Computed values

Formula	Symmetry	Case	lab value	Method	Result
Au3Ag3Sn2	Amm2, orthorhombic	-	-	MACE-MPA-0 (machine-learned potential)	volume 19.6 Å³/atom
CrTiNbN3	P-3m1, trigonal	P-3m1 atomic arrangement with 0% mixed pairs	-	DFT-PBE	magnetic moment 0.37 μB/atom
rock-salt TiC	Fm-3m	-	shear modulus 186 GPa (face centered cubic), Young's modulus 450 GPa (fcc), C11 512 GPa (single crystal), C12 113 GPa	DFT-PBEsol	density of states within about 0.2 eV of the Fermi level 0.150 states/eV per atom; mean Fermi velocity 5.629 10⁵ m/s; shear modulus (Hill average) 191.1 GPa; Young's modulus (Hill average) 463.4 GPa; elastic constant C11 558.9 GPa; elastic constant C12 123.1 GPa
cubic CsGeBr3	Pm-3m	-	-	AM05	elastic constant C44 10.36 GPa; Poisson's ratio (Hill average) 0.258; longitudinal speed of sound in a polycrystal 3.081 km/s; transverse speed of sound in a polycrystal 1.760 km/s; elastic Debye temperature 180.4 K
K5AuO2I2	Pbam, orthorhombic	-	-	PBE0	calculated smallest direct gap 4.213 eV
Al7PAs6	R3m, rhombohedral	uniaxial strain ε = +1.2% along [0001]	-	PET-OMat-S (machine-learned potential)	energy relative to the unstrained cell 1.307 meV/atom; uniaxial stress, positive in tension 1.513 GPa
B27 TiSi	-	-	-	PET-OMat-S (machine-learned potential)	volume 14.9 Å³/atom
Pt	-	-	shear modulus 62.2 GPa, Young's modulus 168 GPa (fcc), C11 346 GPa (single crystal), C12 251 GPa (cubic, single crystal, 298 K)	DFT-PBE	density of states within about 0.2 eV of the Fermi level 1.893 states/eV per atom; mean Fermi velocity 4.003 10⁵ m/s; shear modulus (Hill average) 58.14 GPa; Young's modulus (Hill average) 161.7 GPa; elastic constant C11 303.0 GPa; elastic constant C12 216.9 GPa